Ta6O [C2/m, No. 12] (-2.4% biaxial strain in the (001) plane) was studied in HSE12s+SOC, where its average volume per atom equals 15.8 A^3/atom.
Within r²SCAN, TaMn3Ge2C2 [P3m1, No. 156] is found to have an average volume per atom of 12.0 A^3/atom.
Ti7Ge [Pm-3, No. 200] was studied in rVV10, where its average volume per atom equals 16.9 A^3/atom.
Within vdW-DF3-opt2, RhPd [P3m1] is found to have an average volume per atom of 14.4 A^3/atom.
AgAlS2 [P3m1] (+1.5% biaxial strain in the (0001) plane) was studied in PET-MAD-S 1.6 (machine-learned potential), where its average volume per atom equals 18.8 A^3/atom. As measured, unstrained AgAlS2 (P3m1) has a volume of 18.14 Å³/atom (diffraction).
LaPtSi [Fdd2, No. 43] was studied in r²SCAN, where its average volume per atom equals 22.2 A^3/atom.
CsKCu2Cd2S4 [Cmm2] was studied in BEEF-vdW, where its average volume per atom equals 27.6 A^3/atom.
Within rMS-RPBEl, B11 TiAg is found to have an average volume per atom of 17.2 A^3/atom. Experimentally, TiAg (P4/mmm) has a volume of 17.17 Å³/atom (diffraction).
Ge2SSe [R-3m, No. 166] was studied in SCAN+rVV10, where its average volume per atom equals 20.6 A^3/atom.
Sc2Sn [P6_3/mmc, No. 194] was studied in SevenNet-l3i5 (machine-learned potential), where its average volume per atom equals 22.9 A^3/atom.
Within r²SCAN, ScHfNO2 [I2_12_12_1, No. 24] is found to have an average volume per atom of 12.2 A^3/atom.
Within MS-B86bl, wurtzite-derived Mg2PN3 is found to have an average volume per atom of 11.0 A^3/atom. When it is measured, the volume is 10.87 Å³/atom (diffraction).
Within rVV10, ZrMoSe3Te [P3m1, No. 156] is found to have an average volume per atom of 24.8 A^3/atom.
Within HSE, CaO3 [Aea2, No. 41] is found to have an average volume per atom of 12.3 A^3/atom.
Within HSE, K2Cd2OSe2 [C2/m, No. 12] (+3% biaxial strain in the (010) plane) is found to have an average volume per atom of 27.1 A^3/atom.
Within PET-OMAD-S (machine-learned potential), Zn2Hg4Se5Te [P3m1, No. 156] is found to have an average volume per atom of 27.5 A^3/atom.
Within r²SCAN, ScAlWO6 [P312, No. 149] is found to have an average volume per atom of 10.7 A^3/atom.
TiGaTa2C4 [P2/m, No. 10] was studied in rVV10, where its average volume per atom equals 11.1 A^3/atom.
Within HSE, HfCu3S4 [I-42m] is found to have an average volume per atom of 19.7 A^3/atom.
Within LDA, Si2CGe [P3m1] is found to have an average volume per atom of 14.7 A^3/atom.
CaRhO6I [P312] was studied in SevenNet-0 (machine-learned potential), where its average volume per atom equals 13.5 A^3/atom.
Within GGA-PBEsol, Al3GaSnSb2Te [Cm] is found to have an average volume per atom of 29.5 A^3/atom.
Within r²SCAN, AgCuIn [I4mm, No. 107] is found to have an average volume per atom of 16.8 A^3/atom.
Within LDA, rock-salt GaN is found to have an average volume per atom of 9.3 A^3/atom. Experiment gives GaN (P63mc) a volume of 11.52 Å³/atom (diffraction).